Computed values

Crystal, Symmetry, Theory, Remark, Result, experiment
NbW3Mo, #42, MACE-MPA-0 (machine-learned potential), -, volume 16.4 Å³ per atom, -
FeGe2, #136, SCAN+rVV10, doubtful: the gap is so narrow that the bands may be crossed or inverted, calculated band gap 0.04 eV, "FeGe2 (I4/mcm): band gap 0 eV (metallic, no gap)"
Ga6AlAsSb6, #44, HSE, -, mean electron mass 0.05 electron masses, -
Zr2CoPtCu2In2, #115, MACE-MPA-0 (machine-learned potential), -, shear modulus (Hill average) 43.45 GPa; Young's modulus (Hill average) 117.4 GPa; elastic constant C11 206.2 GPa; elastic constant C12 64.50 GPa; elastic constant C13 120.3 GPa; elastic constant C33 161.9 GPa, -
In3Ga3P2As4, #156, GGA-PBEsol, -, volume 24.5 Å³ per atom, -
RuNiAl2, #123, LAK, doubtful: it includes the strain energy of another functional's geometry, energy of formation -0.77 eV per atom, -
Ca2MgZnN, #123, SevenNet-l3i5 (machine-learned potential), -, bulk modulus 56 GPa, -
Ir2P3N, #4, HSE, -, calculated smallest direct gap 1.303 eV, -